Simulation summary

| crystal | symmetry | theory | theoretical direct gap E_g,dir [eV] | experiment |
|---|---|---|---|---|
| IO₂PbSb | Cmcm | BEEF-vdW | 2.062 | IO2PbSb (alloy, I4/mmm): band gap 2.48 eV (UV/Vis diffuse reflectance) |